GGA-PBEsol gives the (100) surface of VPd7 (I4/mmm) (9.7 Å film) a magnetic moment of 0.1 μB per atom.

HSE12s gives a slab model of the (100) surface of Zn$_2$Ge$_3$O$_8$ (about 10 Å thick (on the ordered crystal's own axes), with Cu for the outermost Zn) a magnetic moment of 0.1 μB per atom.

When Mn2CoGe (F-43m) is measured, the saturation moment per atom is 0.7475 μB (polycrystal, 5 K, SQUID). LDA (VWN) gives inverse Heusler Mn2CoGe (F-43m) a magnetic moment of 0.8 μB per atom.

r²SCAN predicts that a slab model of the (101) surface of PdCo$_2$Fe$_2$ (about 11 Å thick (on the ordered crystal's own axes), with Pt for the outermost Co) (remark: doubtful: the cells may differ in a second way, such as a distortion that only some of them made, so their differences needn't come from the stated change) has a magnetic moment of 1.8 μB per atom.